formula	space group	case	method	remark	result	lab value
LiInP2Se6	P-31c	-	HSE06	-	computed least direct gap 2.20 eV	-
YScPt	Pnma	-	PBE	-	volume 22.7 Å³ per atom	-
DyCuS2	R-3m	-	r2SCAN	-	volume 25.3 Å³ per atom	DyCuS2 (Pnma): volume = 20.95 Å³/atom (diffraction)
ordered Hf₀.₅Zr₀.₅Tc	Fm3̄m	-	anisotropic Eliashberg theory in r2SCAN	-	superconducting temperature by anisotropic Eliashberg theory in r2SCAN 0.3 K	-
Ca₃PtO₄	C2/m	-	r2SCAN+rVV10	-	density 5.92 g/cm³; energy above competing phases 105 meV/atom; cohesive energy 5.55 eV/atom	-
Cs₂SnGeI₆	Cm	-	r2SCAN+rVV10	-	computed least direct gap 0.38 eV	Cs2SnGeI6 (alloy, R3m): band gap = 1.5 eV (film, optical absorption)
Nb2Al	P-3m1	-	r2SCANh	-	volume 17.3 Å³ per atom	-
Na2CdZnP2	Pmmn	-	HSE06	-	volume 21.7 Å³ per atom	-
MnNiAs₂	P3̄m1	transition: Néel	PBE linear response	-	Curie-Weiss temperature by linear response 288 K; magnon bandwidth by linear response 157 meV; magnon speed by linear response 25.8 km/s	-
SrMgRhH₆	F4̄3m	-	r2SCAN	-	computed band gap 0.00 eV	-
Sc3Ti2N5	I4/mmm	anion: N	r2SCAN	-	energy of hydrolysis to NH3 -1.50 eV per H₂O	-
LiCuCdS2	P3m1	-	r2SCAN	-	net magnetic moment 0.00 μB per atom	-
Ni11P4	P1	-	r2SCAN	-	formation energy -0.31 eV per atom	-
Lu₃ScPb₂Po₂	R3m	-	r2SCAN	-	net magnetic moment 0.00 μB per atom	-
Na5H5B6O14	P-1	-	HSE06	-	net magnetic moment 0.00 μB per atom	-
Cr₂UO₆	P3̄1m	-	r2SCAN+U	-	density 7.25 g/cm³; energy above competing phases -21 meV/atom	Cr2UO6 (phase not stated): density = 7.31 g/cm³ (calculated from X-ray cell, powder X-ray diffraction)
Rb₄Zr₃Se₁₄	C2/c	-	HSE06	-	computed band gap 2.25 eV	-
Li₂IrPt	P6̄m2	wavelength: 633, thickness: 10	r2SCAN+rVV10	-	least plasma energy over polarisations 0.76 eV; energy of the lowest plasmon 10.20 eV; width of the clear window above the lowest plasmon 0.00 eV; reflectance at 633 nm 50 %; plasmonic quality −ε1/ε2 at 633 nm 0.01; lightness L* 78	-
Rb2Cu2GeS4	C222	-	HSE06	-	computed band gap 1.96 eV	-
LiSrLaSe₃	Imm2	-	r2SCAN+rVV10	without LO-TO splitting	highest zone-center phonon frequency 181 cm⁻¹	-
antifluorite cuprous telluride	-	-	HSE06	-	computed least direct gap 0.82 eV; density 7.17 g/cm³; energy above competing phases 68 meV/atom	Cu2Te (hexagonal, P6/mmm): density = 7.27 g/cm³
Ti₂TaRe	I4/mmm	-	BEEF-vdW	-	formation energy -0.20 eV per atom	-
Y₉Ir₇	R3̄	-	r2SCAN, from the Fermi surface	-	mean plasma frequency 2.91 eV	-
AcGe₃	P6₃/mmc	-	r2SCAN	-	plasma energy in r2SCAN 5.84 eV; resistivity at 300 K of a square wire 8 nm wide in r2SCAN 18.6 μΩ cm; phonon-limited resistivity at 77 K by Ziman's formula in r2SCAN 6.45 μΩ cm; rise of the phonon-limited resistivity with temperature at 300 K in r2SCAN 0.346 % per K; Drude lifetime of the electrons at 300 K in r2SCAN 4.4 fs; ratio of the highest to the lowest resistivity by direction 4.60	-